First-principles data

Br2HTl (I4/mcm, #140), applied [110]–[001] shear of +1.5% by DFT-HSE06 => theoretical lowest direct band-gap energy E_dir 3.456 eV, harmonic average of the effective mass of holes over crystal directions 0.604 m0, total energy per atom referenced to zero strain 0.111 meV/atom, shear stress component 0.074 GPa
As4Ga3In3P2 (P3m1, #156) by SG4 (remark: doubtful: the gap is so narrow that the bands may be crossed or inverted) => theoretical lowest direct band-gap energy E_dir 0.048 eV
Cs2S2Se (Cmc21, #36), uniaxial [001] strain of -2% by DFT-r2SCAN => theoretical lowest direct band-gap energy E_dir 1.475 eV
ordered Pb2Cu2Te0.5S0.5Se2 (P-1, #2), biaxially strained by +2.4% in the (100) plane by DFT-r2SCAN => theoretical lowest direct band-gap energy E_dir 0.362 eV
C3H3BrN2S3 (P21/m), -1.5% biaxial strain in the (001) plane by HSE06+D3(BJ) => theoretical lowest direct band-gap energy E_dir 2.295 eV
C16H11ISe (P1, #1) by DD-r2SCANH => theoretical lowest direct band-gap energy E_dir 2.777 eV
C26H10F2N4S2 (P-1, #2), P = 4 GPa by HSE06+D3 => theoretical lowest direct band-gap energy E_dir 0.967 eV
C14H14Cl2N2O4Pt (C2/c, #15), P = 6 GPa by DD-r2SCANH => theoretical lowest direct band-gap energy E_dir 4.611 eV
Ba2NiPtO6 (P3m1) by DFT-r2SCAN => theoretical lowest direct band-gap energy E_dir 1.400 eV
FGeO3PbTl (P-6m2, #187) by DFT-PBEsol => theoretical lowest direct band-gap energy E_dir 2.497 eV
zinc telluride (ZnTe) (Pnma, #62), P = 2 GPa by DFT-HSE06 => theoretical lowest direct band-gap energy E_dir 2.360 eV; vs lab value: ZnTe (F-43m) at ambient pressure: band gap = 2.26 eV (bulk)
Br5CuLi4 (R3m, #160), uniaxial [11-20] strain of +2% by AM05 => theoretical lowest direct band-gap energy E_dir 1.984 eV
chalcopyrite silver indium telluride, biaxially strained by +1% in the (100) plane by DFT-HSE06 => theoretical lowest direct band-gap energy E_dir 0.978 eV, total energy per atom referenced to zero strain 0.899 meV/atom, average of the two in-plane principal stresses (tension taken as positive) 0.414 GPa; vs lab value: unstrained AgInTe2 (I-42d): smallest direct gap = 1.12 eV (300 K, absorption)
Te4As3PSe2 (Cm), on the lattice of Te4As3PS2 by MN12-SX => theoretical lowest direct band-gap energy E_dir 0.755 eV
AlGaO3 (C2/c, #15), constrained to the ScGaO3 lattice by DFT-PBEsol => theoretical lowest direct band-gap energy E_dir 1.811 eV; vs lab value: AlGaO3 (alloy, R-3c): band gap = 6.45 eV (film, XPS energy-loss onset)
MgCd3Te4 (P-4m2) by DFT-HSE06 => theoretical lowest direct band-gap energy E_dir 1.864 eV
gamma-gallium selenide (R3m, #160), uniaxial [11-20] strain of +1% by r2SCANh => theoretical lowest direct band-gap energy E_dir 1.875 eV; vs lab value: unstrained GaSe (R3m): band gap = 2.01 eV (295 K, photoluminescence peak)
Cd6S5Te (R3) by r2SCANh => theoretical lowest direct band-gap energy E_dir 1.936 eV
As5B6N (Pmm2, #25) by DFT (LDA) => theoretical lowest direct band-gap energy E_dir 0.369 eV
AgAl2CuS4 (I-42m, #121) by DFT-HSE06 => theoretical lowest direct band-gap energy E_dir 2.639 eV, harmonic average of the effective mass of holes over crystal directions 0.650 m0
C6H3F5O3Se (P-1, #2) by r2SCAN+rVV10 => theoretical lowest direct band-gap energy E_dir 3.783 eV
ordered K0.5Na0.5Sr0.5Ca0.5I3 (R3, #146), uniaxial [11-20] strain of -1% by DFT-PBEsol => theoretical lowest direct band-gap energy E_dir 3.942 eV
BaO2Sn (Pmmn, #59) by rev-vdW-DF2 => theoretical lowest direct band-gap energy E_dir 1.416 eV
Ag3AsS3Te (R3m) by DFT-HSE06 => theoretical lowest direct band-gap energy E_dir 1.345 eV